Simulation summary

At the RPBE level, a neutral carbon monovacancy (V_C) (site 2 of 6) in trigonal HfSiC2 [P3m1, No. 156] (36-atom cell, chemical potentials of the pure elements) (remark: doubtful: it includes the strain energy of another functional's geometry) shows a formation energy E_f of 2.01 eV. According to PET-OMAD-S (machine-learned potential), a (10-10)-oriented surface of hcp Zn (11.5 Å thick film) has a surface energy of 0.72 J m-2. Measurements on Zn (P63/mmc) find a mean surface energy of 0.83 J/m² (solid at melting point). According to SevenNet-l3i5 (machine-learned potential), a (010)-oriented surface of monoclinic ordered Co2Si0.5Ge0.5 [P21/m, No. 11] (7.4 Å thick film) has a surface energy of 1.93 J m-2. At the r2SCAN+rVV10 level, a neutral platinum-on-bismuth antisite defect (Pt_Bi) in half-Heusler BiPtLa [F-43m, No. 216] (24-atom cell, chemical potentials of the pure elements) (remark: doubtful: it includes the strain energy of another functional's geometry) shows a formation energy E_f of 1.95 eV. According to PBE+D3, a (11-20)-oriented surface of trigonal AlCuNCl [P3m1, No. 156] (4.9 Å thick film) has an IP of 4.90 eV. According to PBEsol, PdNi3Ge2Si2 [Pm] has an a-axis lattice constant of 5.340 Å, a unit-cell parameter b of 3.409 Å and a cell parameter along the c axis of 5.784 Å. At the PBE level, 3R-CuLaO2 shows an a-axis lattice constant of 3.866 Å, a cell parameter along the c axis of 17.03 Å, a theoretical density of 5.298 g/cm³, an average nearest-neighbour interatomic distance of 1.975 Å and a minimum distance between any two atoms of 1.815 Å. In experiments on it, a = 3.83, c = 17.1 Å (diffraction). According to rev-vdW-DF2, a sheet of 2H-WTe2 [P63/mmc] (2 layers) has an electron affinity (EA) of 3.84 eV. At the HSE06@PBE level, a two-dimensional crystal of 2H-SnS2 (layer count 2) shows an IP of 7.28 eV. Experimentally, SnS2 (P-3m1) has an ionisation energy of 6.44 eV (single crystal, 300 K, slight surface contamination, possible band bending, XPS). According to r2SCAN, LiAc4HgGe2 [R-3m] has a density of states N(E) averaged over approximately EF ± 0.4 eV of 0.807 states/eV per atom. According to SevenNet-l3i5 (machine-learned potential), tetragonal ordered MgHf0.5Ti0.5O3 [P4mm, No. 99] has a mean atomic volume of 13.5 Å³ per atom. At the PBE level, rhombohedral AlSc [R-3m, No. 166] shows a density of states N(E) averaged over approximately EF ± 0.4 eV of 0.484 states/eV per atom.